Computed values

According to GLLB-SC, Ca2ZrSnS6 (space group P21/c) has a hole eff. mass (directional harmonic avg.) of 0.693 m0.
According to BLYP, marcasite RhN2 (uniaxial strain ε = +1.6% along [010]) has a mean density of states in a window of roughly ±0.2 eV centred on EF of 0.536 states/eV per atom.
According to DFT (r2SCAN), In4Pd2Sc3 (space group P-6) has a lattice parameter a of 7.720 angstrom, a lattice constant c of 3.560 angstrom, a calculated density of 7.293 g/cm^3 and a ⟨dNN⟩ of 2.784 angstrom.
According to SCAN+rVV10, RuSr2S4 (space group I4/mmm) has a volume of 22.5 Å^3/atom.
According to DFT-PBEsol, Lu3IrO6 (space group R-3) has an E_f of -2.80 eV atom⁻¹.
According to rVV10, C2H12F6N6Ti (space group C2/m) (at 2 GPa) has a volume of 8.8 Å^3/atom.
According to PET-OMAD-S (machine-learned potential), Ni11Hf9 (space group I4/m) (P = 4 GPa) has a volume of 14.8 Å^3/atom.
According to PET-OMat-S (machine-learned potential), Sn4Ni8CaSr (space group I422) (+2.4% (110) biaxial strain) has an elastic strain energy of 5.957 meV/atom and a mean in-plane normal stress in the tension-positive convention of 2.410 GPa.
At the r²SCAN+SOC level, Cu8Au (space group I4/mmm) shows an E_f of -0.02 eV atom⁻¹.
According to DFT (r2SCAN), CdTiO3 (space group Pnma) (-0.8% uniaxial strain along [001]) has a volume of 11.0 Å^3/atom. As measured, unstrained CdTiO3 (Pna21) has a volume of 11.03 Å³/atom (diffraction).
At the r²SCAN+rVV10 level, Ni2Se3 (space group Cmcm) shows an electron band mass of 0.49 m0.
At the PET-OMat-S (machine-learned potential) level, InAlPBi (space group P3m1) shows a volume of 29.0 Å^3/atom.
According to hybrid DFT (HSE06), Al7InAs7P (space group Cm) (P = 2 GPa) has a calculated electronic band gap of 1.95 eV.
At the MACE-MPA-0 (machine-learned potential) level, NbCrN2 (space group Cm) shows an E_f of -0.73 eV atom⁻¹.
According to AM05, Cu3AgCo2 (space group P4/mmm) (fixed Pt2AgCu3 cell) has a total magnetic moment per atom of 0.56 μB/atom.
According to hybrid DFT (HSE06), GaPt2Mg (space group Fm-3m) has a volume of 15.0 Å^3/atom.
According to DFT-PBEsol, Ru2Cr (space group C2/m) (+1.2% (001) biaxial strain) has a volume of 12.9 Å^3/atom.
According to hybrid DFT (HSE06), Sc4AsS4 (space group C2/m) (uniaxial strain ε = +3% along [100]) has a mean density of states in a window of roughly ±0.2 eV centred on EF of 0.226 states/eV per atom.
At the RPA@r²SCAN level, TiHf2N (space group Cmmm) shows an E_f of -0.81 eV atom⁻¹.
At the r²SCAN+rVV10 level, Co2Pt2Mo3Ta (space group Fmm2) (remark: doubtful: it includes the strain energy of another functional's geometry) shows an E_f of -0.16 eV atom⁻¹.
At the SOGGA11 level, Nb2V2S5Se3 (space group Pm) (without spin polarization) (remark: doubtful: it includes the strain energy of another functional's geometry) shows a total energy referenced to the ferromagnetically initialised calculation of 6.39 meV per V atom.
According to PET-OMat-S (machine-learned potential), TaCrAl6 (space group P4/mmm) has a C44 of 88.42 GPa, a VRH Poisson's ratio of 0.219, a longitudinal acoustic velocity (polycrystalline average) of 6.575 km s⁻¹, a shear sound speed (polycrystalline) of 3.945 km s⁻¹ and a Debye temperature derived from elastic moduli of 524.4 K.
According to r²SCAN+D3(BJ), GeSSe (space group Ima2) has a hole eff. mass (directional harmonic avg.) of 1.823 m0.
At the RPA@r²SCAN level, InBiF6 (space group R-3) shows an E_f of -2.52 eV atom⁻¹.
According to TASK, NiCoHfSc (space group F-43m) ([001]–[110] shear strain: +1.12%) has a mean density of states in a window of roughly ±0.2 eV centred on EF of 0.714 states/eV per atom and an average electron speed at the Fermi level of 4.750 10⁵ m/s.
According to PBEsol+DMFT, NbTa5 (space group P-3m1) (uniaxial strain ε = -1.5% along [0001]) has a long-time d-shell moment in the paramagnet (maximum over sites) of 0.127 μB, a largest instantaneous d-shell magnetic moment of 1.730 μB and a m*/m_band of 1.020.
At the optPBE-vdW level, MnFe3Al4 (space group P4/mmm) shows a total magnetic moment per atom of 0.47 μB/atom.
According to DFT (r2SCAN), Ru5Ni2Ge4 (space group P3m1) has a mean density of states in a window of roughly ±0.4 eV centred on EF of 0.718 states/eV per atom.
According to DFT (r2SCAN), Bi2Ba2O5 (space group Ima2) (-1.5% (001) biaxial strain) has a volume of 19.4 Å^3/atom.
According to SCAN+rVV10, SnO (space group Pca21) (uniaxial strain ε = +3% along [100]) has an electron band mass of 0.53 m0.
According to WC, Al5InP3Sb3 (space group P3m1) has a mean density of states in a window of roughly ±0.4 eV centred on EF of 0.076 states/eV per atom.
According to DFT-PBEsol, Tl2CaAs2 (space group P63/mmc) has a volume of 27.8 Å^3/atom.